| crystal | symmetry | system | experiment | theory | remark | result |
|---|---|---|---|---|---|---|
| AlB3P4 | Imm2 | - | - | r2SCAN | doubtful: it includes the strain energy of another functional's geometry | formation energy from the elements 0.14 eV atom⁻¹ |
| Fe2Co3Ni3 | P-4m2 | - | - | PBE | - | formation energy from the elements -0.05 eV atom⁻¹ |
| MoZrN2 | P-6m2 | on the lattice of HfZrN2 | - | PBE | - | average nearest-neighbor distance 2.265 Å; Mo-site bond length averaged over the 6 nearest neighbours 2.243 Å |
| Na3H6TaO7 | R3 | - | - | MACE-MPA-0 (machine-learned potential) | - | lowest zone-center optical phonon frequency (negative if imaginary) 116.6 1/cm |
| TiMoSe4 | P-6m2 | - | - | PBE+D3(BJ) | doubtful | N(E) within ~0.2 eV of EF 0.229 states/eV per atom |
| Pd2Pt3 | R-3m | - | - | EAM (force field) | - | elastic tensor component C44 55.30 GPa |
| Zn3Sb2 (trizinc diantimonide) | Pn-3m | P = 4.5 GPa | - | AM05 | doubtful | N(E) within ~0.2 eV of EF 0.256 states/eV per atom |
| LiCrTiO4 (lithium chromium titanate) | Imma | under biaxial strain of +0.8% in the (010) plane | - | LDA | - | computed lowest direct bandgap 0.939 eV |
| YAgTe2 | P-421m | - | - | PBE | - | computed lowest direct bandgap 0.918 eV |
| TiCrC | P3m1 | - | - | PBE | - | volume per atom 11.3 A^3/atom |
| W2NbCrN4 | P3m1 | under biaxial strain of +2% in the (0001) plane | - | CHGNet 0.3.0 (machine-learned potential) | - | energy difference ΔE with respect to the unstrained lattice 9.484 meV per atom; average in-plane stress (tensile positive) 6.788 GPa |
| Ba3SnI8 | P3m1 | - | - | rev-vdW-DF2 | - | average electron effective mass 0.50 m_e |
| Ti2NbS2Se4 | P3m1 | on the lattice of Ti2VS2Se4 | - | rev-vdW-DF2 | - | N(E) within ~0.2 eV of EF 0.424 states/eV per atom |
| HfZr3S8 | P-4m2 | - | - | PBE | - | average electron effective mass 0.20 m_e |
| TiHfSi | P63/mmc | under biaxial strain of +1.2% in the (0001) plane | - | PET-OMAD-S (machine-learned potential) | - | lowest zone-center optical phonon frequency (negative if imaginary) 108.8 1/cm |
| Sn2S3Se | P3m1 | at 0.5 GPa | - | PBE+D3(BJ) | doubtful | average high-frequency dielectric constant 9.420 |
| Ta3Mo5 | Pmmm | under biaxial strain of -3% in the (010) plane | - | PET-MAD-S 1.6 (machine-learned potential) | - | volume per atom 15.9 A^3/atom |
| Pb2TiTaO6 | P4/mmm | uniaxial ε_[100] = +1%, ε⊥ = 0 | - | SevenNet-l3i5 (machine-learned potential) | - | energy difference ΔE with respect to the unstrained lattice 1.214 meV per atom; uniaxial stress (tension positive) 2.886 GPa |
| MgGeO3 | R32 | on the lattice of MgSnO3 | unstrained MgGeO3 (Pbca): optical gap 5.68 eV (polycrystal, 295 K, diffuse reflectance) | PBE0@PBE | - | computed lowest direct bandgap 4.100 eV |
| YNi2B2Si | I4/mmm | - | - | PBEsol | - | volume per atom 12.6 A^3/atom |
| Ta (tantalum) | I4/mmm | - | Ta (P-421m): volume 18.44 Å³/atom (295 K, diffraction) | r2SCAN | - | volume per atom 18.4 A^3/atom |
| SnGeS2 | Pmn21 | +4.5% shear strain between [001] and [010] | - | HSE06@PBE | - | computed lowest direct bandgap 1.523 eV |
| Mg2ZrTiO6 | I4mm | - | - | r2SCAN | - | formation energy from the elements -3.05 eV atom⁻¹ |
| Fe5Co2 | Fmmm | under biaxial strain of -1.2% in the (001) plane | - | PBE | - | N(E) within ~0.2 eV of EF 0.843 states/eV per atom; spin polarisation of the electronic states near the Fermi level -9.64 %; largest atomic spin magnetic moment 2.625 μB; energy difference ΔE with respect to the unstrained lattice 3.745 meV per atom; average in-plane stress (tensile positive) -4.393 GPa |